PET-OMAD-S (machine-learned potential) run on rhombohedral Pb3CdSSe3 (space group R3m, #160), (0001) plane strained biaxially by -1% finished: V/N = 25.9 A^3/atom
PBE+D3(BJ) run on cubic strontium dichloride, relaxed from the Pbcn phase finished: V/N = 28.4 A^3/atom [experimental value: volume 28.30 Å³/atom (diffraction)]
SevenNet-0+D3(BJ) (machine-learned potential) run on trigonal MgSiNSb (space group P3m1, #156) (remark: doubtful: it relaxed to a cell whose proportions differ from the given one's by over 8%) finished: V/N = 18.7 A^3/atom
MACE-MPA-0 (machine-learned potential) run on rhombohedral Zn2HfSnO6 (space group R3, #146), (0001) plane strained biaxially by +2% (remark: doubtful) finished: V/N = 12.2 A^3/atom
GFN1-xTB (tight binding) run on monoclinic Sn2GeSi (space group Cm, #8) finished: V/N = 27.8 A^3/atom
PBE+U run on monoclinic CuMnAs2O7 (space group C2, #5) finished: V/N = 13.0 A^3/atom
PBEsol run on Sc2Au2O3Se3 (space group C2), +1% uniaxial strain along [100] finished: V/N = 17.6 A^3/atom
PBE+D3(BJ) run on monoclinic HfVSe4 (space group P2/m, #10), (100) plane strained biaxially by -0.75% finished: V/N = 21.2 A^3/atom